DFT results

| formula | space group | case | theory | remark | highest zone-center phonon frequency [cm⁻¹] | experimental value |
|---|---|---|---|---|---|---|
| InN | - | +1.5% strain applied along the [1-100] axis | PET-OMat-S (machine-learned potential) | without LO-TO splitting | 532 | InN (F-43m): highest zone-centre phonon = 457 cm⁻¹ (film, Raman scattering) |
| Hf₂Ni | #225 | - | DFT-PBEsol | without LO-TO splitting | 185 | - |